With r2SCAN, we obtain for Ni6Si2B (space group P-62m, no. 189) a magnetization M of 0.00 μB per atom.

Calculations on ordered Li2Hg0.25Cd0.75Cl4 (space group Pm, no. 6) with G₀W₀@r2SCAN yield a computed G₀W₀ gap of 4.36 eV.

Calculations on Rh(111) at −2% strain, 150 °C, 10000 Pa with VASP (RPBE) (remark: counted from water less hydrogen) yield an energy of oxygen in the adsorbed state of 0.77 eV.

With an optimally tuned hybrid with spin-orbit coupling, we obtain for Mo3O2S7 (space group Amm2, no. 38) a computed band gap of 2.04 eV.

Calculations on RbGeBr3 (space group Pna21, no. 33) with HSE06 yield a computed minimum direct band gap of 2.52 eV.

With r2SCAN, we obtain for CaCu2Si (space group P63/mmc, no. 194) a heat of formation of -0.34 eV/atom.

Calculations on the (001) face of Zr3Bi2H4 (space group I4/mmm, no. 139) with r2SCAN+rVV10 yield a surface energy σ of 0.39 J m-2.

With our DFT code (PBEsol), we obtain for InSe: monolayer InSe with 1 F and 2 O added, structure 8cd22e an energy difference ΔE with respect to the starting configuration of -0.36 eV.

Calculations on alpha-MgH2 (space group P42/mnm) with HSE06 yield a computed minimum direct band gap of 5.79 eV.

With r2SCAN+D4, we obtain for BiScO3 (space group R-3, no. 148) an atomic volume of 15.4 Å³/atom. Experimentally, BiScO3 (C2) has a volume of 13.73 Å³/atom (diffraction).

Calculations on TlLaSe2 (space group R-3m, no. 166) with r2SCAN+rVV10 yield a heat of formation of -1.65 eV/atom.

Calculations on the (110) surface of La2Fe (space group P42/mnm) (no spin) with PBE yield a work function of 2.65 eV.